Calculated properties

formula	space group	system	method	remark	result	experiment
MgN₄Si₂Zn	P2₁, No. 4	+1.5% biaxial strain in the (001) plane	DFT (PBEsol)	-	longest center-to-vertex distance in the Zn coordination polyhedron 2.075 angstrom; lattice strain Δd/d0 of the (001) planes -1.106 %	-
AuInSi	I4mm, No. 107	-	DFT-LDA	-	N(E) within ~0.2 eV of EF 0.461 states/eV per atom; average band velocity magnitude at EF 9.445 10⁵ m/s	-
CuAu-ordered InGaP2	P-4m2	-2% biaxial strain in the (001) plane	DFT (PBE)	-	wavenumber of the lowest-lying optical phonon at the Brillouin zone centre (negative if imaginary) 78.98 cm^-1	-
CaF₂	Fm-3m, No. 225	-0.5% uniaxial strain along [001]	MACE-MPA-0 (machine-learned potential)	-	wavenumber of the lowest-lying optical phonon at the Brillouin zone centre (negative if imaginary) 210.8 cm^-1	-
α-Zr	P63/mmc	-	revPBE	-	cell volume per atom 24 Å3/atom	volume = 23.28 Å³/atom (diffraction)
CuGaP₂Rb	P-4m2, No. 115	-	DFT (PBE)	doubtful: it includes the strain energy of another functional's geometry	formation energy per atom -0.2 eV atom⁻¹	-
AgInPCl	P-6m2	at 2 GPa	SCAN	-	cell volume per atom 24 Å3/atom	-
LaO₆RbSrTe	F-43m, No. 216	-	SCAN	-	CBM effective mass 0.54 mₑ	-
CoHf₂Ni₂Si₄	Imm2, No. 44	at 12 GPa	DFT (PBE)	-	N(E) within ~0.2 eV of EF 0.454 states/eV per atom	-
Nb₃O₈Ti	Cmmm, No. 65	-	DFT (r2SCAN)	-	cell volume per atom 11 Å3/atom	-
ZrSiN2O	Cc	-	MACE-MPA-0 (machine-learned potential)	-	formation energy per atom -1.8 eV atom⁻¹	-
Ta2Nb3C5	R-3m	-	PET-OMAD-S (machine-learned potential)	-	wavenumber of the lowest-lying optical phonon at the Brillouin zone centre (negative if imaginary) 74.56 cm^-1	-
HfAl	P-6m2	-	PET-OMat-S (machine-learned potential)	-	formation energy per atom -0.2 eV atom⁻¹	HfAl (Cmcm): formation enthalpy = -79.79 kJ/mol (direct synthesis calorimetry)
wurtzite CdTe	P63mc	+2% biaxial strain in the (0001) plane	DFT (PBE)	-	wavenumber of the lowest-lying optical phonon at the Brillouin zone centre (negative if imaginary) 28.77 cm^-1	-
Zr3TaC4	R-3m	-	DFT (PBE)	-	cell volume per atom 13 Å3/atom	-
Al₄NbTi₃	P4/mmm, No. 123	-	PET-OMAD-S (machine-learned potential)	-	formation energy per atom -0.4 eV atom⁻¹	-